{"compound": "Ir2PtCu2Al3", "space_group": "Cmm2", "method": "vdW-DF3-opt2", "density of states within about 0.2 eV of the Fermi level [states/eV per atom]": 0.351}
{"compound": "B2NP", "space_group": "I-42d, #122", "system": "biaxial ε∥ = -3.6%, (001) plane", "method": "TASK", "calculated band gap [eV]": 2.4}
{"compound": "NiCu3Ag2", "space_group": "P-3m1, #164", "system": "+1% [0001] uniaxial strain", "method": "PET-OMAD-S (machine-learned potential)", "energy relative to the unstrained cell [meV/atom]": 0.706, "uniaxial stress, positive in tension [GPa]": 1.746}
{"compound": "CuAl3P2Se2", "space_group": "P-4m2, #115", "method": "PBEsol", "calculated band gap [eV]": 0.9}
{"compound": "SrZn5", "space_group": "F-43m, #216", "method": "AM05", "calculated band gap [eV]": 0.0}
{"compound": "LiSc2NbO6", "space_group": "R3, #146", "method": "TASK", "calculated band gap [eV]": 4.8}
{"compound": "NbMoCu", "space_group": "P4/nmm, #129", "method": "PET-OMat-S (machine-learned potential)", "volume [Å³ per atom]": 15}
{"compound": "LiSr4B3N6", "space_group": "Im-3m, #229", "system": "in the LiCa4B3N6 lattice", "method": "HSE06", "mean distance to the nearest neighbour [Å]": 1.737, "mean distance from the Sr site to its 6 nearest neighbours [Å]": 2.551}
{"compound": "CdZn2HgSeTe3", "space_group": "Cm, #8", "method": "r2SCAN", "lowest optical phonon at the zone centre (negative if imaginary) [cm⁻¹]": 22.97}
{"compound": "Cs2AgCl7", "space_group": "I4/mmm, #139", "system": "+2.4% [001] uniaxial strain, lateral dimensions fixed", "method": "PBEsol", "energy relative to the unstrained cell [meV/atom]": 1.740, "uniaxial stress, positive in tension [GPa]": 0.740}
{"compound": "Fr2AgBiBr2Cl4", "space_group": "I4/mmm, #139", "method": "r²SCAN+D3(BJ)-ATM", "volume [Å³ per atom]": 33}
{"compound": "Ca4O4BrCl3", "space_group": "Cm", "method": "HSE06+D3(BJ)", "remark": "doubtful", "mean electron mass [electron masses]": 1.27}
{"compound": "RaCd2Bi2", "space_group": "P-3m1, #164", "method": "PBEsol", "bulk modulus [GPa]": 35}
{"compound": "CuCd2InSe4", "space_group": "Cm, #8", "method": "r2SCAN", "lowest optical phonon at the zone centre (negative if imaginary) [cm⁻¹]": 36.67}
{"compound": "chalcopyrite CuAlS2", "space_group": "I-42d", "system": "+3% biaxial strain in the (110) plane, other dimensions held", "method": "PBEsol", "remark": "without LO-TO splitting", "top optical phonon [cm⁻¹]": 404, "expt.": "unstrained CuAlS2 (I-42d): highest zone-centre phonon = 446 cm⁻¹ (single crystal, 300 K, Raman scattering)"}
{"compound": "In2Se", "space_group": "P-3m1", "method": "PBEsol", "density of states within about 0.2 eV of the Fermi level [states/eV per atom]": 0.311, "mean Fermi velocity [10⁵ m/s]": 9.128, "shear modulus (Hill average) [GPa]": 17.30, "Young's modulus (Hill average) [GPa]": 44.86, "elastic constant C11 [GPa]": 59.12, "elastic constant C12 [GPa]": 13.16}
{"compound": "zinc-blende magnesium telluride", "system": "biaxial ε∥ = +0.8%, (001) plane", "method": "DD-RSH-CAM", "calculated band gap [eV]": 3.6, "expt.": "unstrained MgTe (F-43m): band gap = 3.5 eV (quoted in the Experimental column of Table 1)"}
{"compound": "CaY2Ag2Au", "space_group": "I4mm, #107", "method": "PBEsol", "bulk modulus [GPa]": 66}
{"compound": "anti-Ruddlesden-Popper Ca4P2O", "method": "PBEsol", "elastic constant C33 [GPa]": 129.8, "elastic constant C44 [GPa]": 40.89, "Poisson's ratio (Hill average)": 0.215, "longitudinal speed of sound in a polycrystal [km/s]": 6.942, "transverse speed of sound in a polycrystal [km/s]": 4.182, "elastic Debye temperature [K]": 497.7}
{"compound": "CuSn2", "space_group": "Fm-3m, #225", "method": "PBEsol", "shear modulus (Hill average) [GPa]": 12.44, "Young's modulus (Hill average) [GPa]": 35.36, "elastic constant C11 [GPa]": 117.5, "elastic constant C12 [GPa]": 53.11, "elastic constant C44 [GPa]": 5.75, "Poisson's ratio (Hill average)": 0.421}
{"compound": "Ti4AuZnC2", "space_group": "P-6m2", "method": "SevenNet-0 (machine-learned potential)", "shear modulus (Hill average) [GPa]": 54.88, "Young's modulus (Hill average) [GPa]": 141.9, "elastic constant C11 [GPa]": 199.5, "elastic constant C12 [GPa]": 75.38, "elastic constant C13 [GPa]": 76.54, "elastic constant C33 [GPa]": 175.3}
{"compound": "Nb2WMo", "space_group": "Pmmm", "method": "PBEsol", "density of states within about 0.2 eV of the Fermi level [states/eV per atom]": 0.618, "mean Fermi velocity [10⁵ m/s]": 7.308, "shear modulus (Hill average) [GPa]": 86.55, "Young's modulus (Hill average) [GPa]": 232.1, "Poisson's ratio (Hill average)": 0.341, "longitudinal speed of sound in a polycrystal [km/s]": 5.504}
{"compound": "CoGaSn", "space_group": "F-43m", "method": "HSE06", "remark": "doubtful: it includes the strain energy of another functional's geometry", "energy of formation [eV per atom]": 0.1}
{"compound": "Hf2RuCu", "space_group": "Fm-3m, #225", "system": "-0.8% [110] uniaxial strain", "method": "WC", "density of states within about 0.2 eV of the Fermi level [states/eV per atom]": 0.747, "mean Fermi velocity [10⁵ m/s]": 3.741}
{"compound": "Ba2HfTiRh2As4", "space_group": "C222, #21", "method": "PBEsol", "elastic Debye temperature [K]": 232.7}
{"compound": "Sc2BiAs", "space_group": "R-3m", "method": "PBEsol", "energy of formation [eV per atom]": -1.1}
{"compound": "In2PAs", "space_group": "P3m1, #156", "method": "HSE06", "calculated band gap [eV]": 0.8}
{"compound": "InGa3AsSb3", "space_group": "Cm, #8", "system": "at a pressure of 1.5 GPa", "method": "vdW-DF-cx", "density of states within about 0.2 eV of the Fermi level [states/eV per atom]": 0.396}
{"compound": "Sc2HfN3", "space_group": "I4/mmm, #139", "method": "r²SCAN+rVV10", "density of states within about 0.2 eV of the Fermi level [states/eV per atom]": 0.171}
{"compound": "moncheite (platinum ditelluride)", "system": "under +1.5% shear between [1-100] and [11-20]", "method": "HSE06", "calculated band gap [eV]": 0.0, "expt.": "PtTe2 (1T monolayer, P-3m1): band gap = 0.51 eV (monolayer, film, scanning tunneling spectroscopy)"}
{"compound": "CoInSn4", "space_group": "P4/mmm", "system": "on the lattice of CoAuSn4", "method": "rMS-RPBEl", "remark": "doubtful", "density of states within about 0.2 eV of the Fermi level [states/eV per atom]": 0.506}
{"compound": "WPd3In2", "space_group": "P4/mmm", "method": "HSE06", "density of states within about 0.2 eV of the Fermi level [states/eV per atom]": 0.458, "shear modulus (Hill average) [GPa]": 53.88, "Young's modulus (Hill average) [GPa]": 146.0, "elastic constant C11 [GPa]": 223.5, "elastic constant C12 [GPa]": 126.1, "elastic constant C13 [GPa]": 151.8}